Mo2WIr3AlGe2 (Pm, #6) | HISS | N(E) within ~0.2 eV of EF 0.472 states/eV per atom
Ni3Ge4 (C2/m, #12) | mTASK | N(E) within ~0.2 eV of EF 0.359 states/eV per atom
plutonium antimonide (Fm-3m, #225), +2.25% biaxial strain in the (001) plane | DFT-PBEsol | N(E) within ~0.2 eV of EF 4.356 states/eV per atom | mean Fermi velocity ⟨vF⟩ 0.652 10⁵ m/s | spin polarization near the Fermi level 97.62 % | highest spin moment of any atom 5.031 μ_B | strain energy Es 15.92 meV per atom | average in-plane normal stress (+ tensile, − compressive) 3.655 GPa [measured: unstrained PuSb (Fm-3m): ordered moment 0.75 μB (single crystal, for Pu, neutron diffraction)]
Ni3C (P6322) | vdW-DF-cx | N(E) within ~0.2 eV of EF 0.667 states/eV per atom
La2Sc2HfZrPt4 (C222, #21) | r²SCAN+SOC | N(E) within ~0.2 eV of EF 0.799 states/eV per atom
YIr2In (P63/mmc, #194), +4.5% uniaxial strain along [1-100] | MS-B86bl (remark: doubtful: the average over energy may be far from the value at the Fermi level itself, and can even change the other way) | N(E) within ~0.2 eV of EF 1.060 states/eV per atom
La2Ag3Pd (Pmm2, #25), on the lattice of La2Ag3Ni | DFT-PBEsol | N(E) within ~0.2 eV of EF 0.727 states/eV per atom
TaNbN2 (P-3m1, #164), +1.5% biaxial strain in the (11-20) plane | DFT-PBEsol | N(E) within ~0.2 eV of EF 0.244 states/eV per atom | strain energy Es 9.262 meV per atom | average in-plane normal stress (+ tensile, − compressive) 9.895 GPa
MgCuSTe (P4/mmm, #123), at 1.5 GPa | DFT-r2SCAN | N(E) within ~0.2 eV of EF 0.398 states/eV per atom | mean Fermi velocity ⟨vF⟩ 5.208 10⁵ m/s
CrCoGe (P63/mmc, #194) | DFT-r2SCAN | N(E) within ~0.2 eV of EF 0.540 states/eV per atom | spin polarization near the Fermi level 29.97 % | highest spin moment of any atom 2.710 μ_B
ZrTiN2 (C2/m, #12), -3% uniaxial strain along [100] | DFT-r2SCAN | N(E) within ~0.2 eV of EF 0.383 states/eV per atom | strain energy Es 11.73 meV per atom | uniaxial stress (+ tensile, − compressive) -11.26 GPa
FePtNiSi3 (Pmm2, #25) | DFT (LDA) | N(E) within ~0.2 eV of EF 0.650 states/eV per atom
4H-Ag (P63/mmc) | SCAN | N(E) within ~0.2 eV of EF 0.262 states/eV per atom | mean Fermi velocity ⟨vF⟩ 14.35 10⁵ m/s
MoRu3 (Pmm2) | TASK | N(E) within ~0.2 eV of EF 0.848 states/eV per atom | mean Fermi velocity ⟨vF⟩ 4.959 10⁵ m/s
Hf6ScGaN (F-43m, #216) | LAK | N(E) within ~0.2 eV of EF 1.073 states/eV per atom
Cu3Ga2 (P-3m1, #164) | DFT-PBEsol | N(E) within ~0.2 eV of EF 0.254 states/eV per atom
RuSn2 (P4/mmm, #123) | SCAN | N(E) within ~0.2 eV of EF 0.481 states/eV per atom | mean Fermi velocity ⟨vF⟩ 2.734 10⁵ m/s
TiNb4Mo (F-43m, #216), on the lattice of TiV4Mo | DFT-r2SCAN | N(E) within ~0.2 eV of EF 0.657 states/eV per atom | VRH shear modulus G 76.33 GPa | VRH Young's modulus 214.7 GPa | elastic stiffness c11 484.4 GPa | elastic stiffness c12 330.8 GPa | elastic stiffness c44 76.01 GPa
MgMnSTe (P4/mmm, #123) | MS-B86bl (remark: not the ground state) | N(E) within ~0.2 eV of EF 0.095 states/eV per atom | spin polarization near the Fermi level 11.11 % | highest spin moment of any atom 4.415 μ_B
Ti2CrN3 (I4/mmm, #139), -2.25% biaxial strain in the (001) plane, other dimensions held | DFT-PBEsol | N(E) within ~0.2 eV of EF 0.347 states/eV per atom | spin polarization near the Fermi level -12.84 % | highest spin moment of any atom 1.910 μ_B | MAE per atom (> 0 for easy axis) 0.028 meV per atom | magnetocrystalline anisotropy constant K (K > 0 for an easy axis) 0.511 MJ/m³ | orbital moment m_orb of the most strongly magnetic element -0.034 μ_B
Fe3Zn (R-3m, #166) | DFT (LDA) | N(E) within ~0.2 eV of EF 1.290 states/eV per atom | mean Fermi velocity ⟨vF⟩ 2.539 10⁵ m/s | highest spin moment of any atom 0.000 μ_B
CrIr2 (C2/m, #12) | DFT-r2SCAN | N(E) within ~0.2 eV of EF 0.894 states/eV per atom | VRH shear modulus G 191.7 GPa | VRH Young's modulus 486.2 GPa | isotropic Poisson ratio (VRH) 0.268 | isotropic aggregate VP 5.766 km s⁻¹ | polycrystalline shear wave velocity 3.246 km s⁻¹
HfMoN2 (P-6m2), at 12 GPa | DFT-r2SCAN | N(E) within ~0.2 eV of EF 0.338 states/eV per atom
ZrCuGa (P63/mmc, #194) | revTPSS | N(E) within ~0.2 eV of EF 0.772 states/eV per atom
Na2TcF6 (P-3m1, #164) | WC (remark: doubtful: the average over energy may be far from the value at the Fermi level itself, and can even change the other way) | N(E) within ~0.2 eV of EF 1.610 states/eV per atom
TiRu3Al5 (Imm2, #44), at 2.5 GPa | DFT-PBEsol | N(E) within ~0.2 eV of EF 0.433 states/eV per atom
Y2ZrIr3 (P4/mmm), +1% biaxial strain in the (001) plane | v2-sregTM (remark: doubtful) | N(E) within ~0.2 eV of EF 0.557 states/eV per atom
Ta2Ti2Cu3 (P3m1, #156) | r²SCAN+SOC | N(E) within ~0.2 eV of EF 1.026 states/eV per atom
FeAl (Pm-3m), +1.6% biaxial strain in the (111) plane, other dimensions held | DFT-PBEsol | N(E) within ~0.2 eV of EF 1.139 states/eV per atom | mean Fermi velocity ⟨vF⟩ 3.023 10⁵ m/s | spin polarization near the Fermi level -75.90 % | highest spin moment of any atom 0.762 μ_B | strain energy Es 8.467 meV per atom | average in-plane normal stress (+ tensile, − compressive) 7.035 GPa [measured: unstrained FeAl (Pm-3m): ordered moment 0 μB (for Fe)]
PtLi7 (Fm-3m), on the lattice of PtAg7 | DFT-PBEsol | N(E) within ~0.2 eV of EF 0.369 states/eV per atom
AlBiS (Cmc21, #36) | DFT-PBEsol | N(E) within ~0.2 eV of EF 0.139 states/eV per atom
VZrCN (R3m, #160), +1% uniaxial strain along [0001], other dimensions held | DFT-r2SCAN | N(E) within ~0.2 eV of EF 0.440 states/eV per atom | mean Fermi velocity ⟨vF⟩ 4.036 10⁵ m/s | strain energy Es 1.552 meV per atom | uniaxial stress (+ tensile, − compressive) 4.933 GPa